Computed values

## GeSi₅ (P3m1)
GGA-PBEsol results
volume per atom: 20.4 Å³/atom

## TiFe (R-3m)
GGA-PBEsol results
volume per atom: 12.4 Å³/atom
lab value: TiFe (Pm-3m): volume 13.18 Å³/atom (diffraction)

## ordered BaZr₀.₅Ti₀.₅O₃ (Fm-3m)
rigid-ion Morse (force field) results
volume per atom: 13.7 Å³/atom

## palmierite-type Ba₃Nb₂O₈ (R-3m)
SevenNet-l3i5+D3(BJ) (machine-learned potential) results
volume per atom: 17.7 Å³/atom
lab value: volume 17.29 Å³/atom (diffraction)

## In₂AlP₃ (Cc)
PET-OMAD-S (machine-learned potential) results
volume per atom: 23.6 Å³/atom

## Ti₂VCN₂ (Immm)
GGA-PBEsol results
volume per atom: 9.2 Å³/atom

## cubic aluminium phosphide
GGA-PBE results
volume per atom: 20.9 Å³/atom

## tetragonal hafnium dioxide
GGA-PBE results
volume per atom: 11.0 Å³/atom
lab value: HfO2 (P21/c): volume 11.53 Å³/atom (diffraction)

## MgHf₂O₅ (Cmcm)
MACE-MPA-0 (machine-learned potential) results
volume per atom: 13.6 Å³/atom

## TaNS (P4/nmm)
r²SCAN results
volume per atom: 12.8 Å³/atom

## ordered Ba₀.₅Sr₀.₅HfO₃ (Cmmm)
GGA-PBE results
volume per atom: 14.4 Å³/atom

## ordered Zn₀.₇₅Cd₀.₂₅O (P-43m)
vdW-DF results
volume per atom: 14.0 Å³/atom